Within DFT (PBEsol), tetragonal Ni5GaP in #123 is found to have a bulk modulus K of 212 GPa. Within HSE06+D3, Ar in R-3m is found to have a bulk modulus K of 3 GPa. Experiment gives Ar (fcc, Fm-3m) a bulk modulus of 2.7 GPa. Within PET-OMAD-S (machine-learned potential), monoclinic Ga4Al3InAs6P2 in #8 is found to have a bulk modulus K of 67 GPa. Within rev-vdW-DF2, trigonal TiZrS2Se2 in #164 is found to have a bulk modulus K of 38 GPa. Within SevenNet-l3i5 (machine-learned potential), CdCu8 in I4/mmm is found to have a bulk modulus K of 141 GPa. Within PET-OMAD-S (machine-learned potential), hexagonal SrAuAs in #187 is found to have a bulk modulus K of 61 GPa. Within DFT (PBEsol), tetragonal CaMgZnSi2 in #119 is found to have a bulk modulus K of 64 GPa. Within DFT-LDA, rhombohedral ZrS2 in #166 is found to have a bulk modulus K of 42 GPa. Measurements on ZrS2 (P-3m1) find a bulk modulus of 32.7 GPa (powder, synchrotron XRD without pressure medium).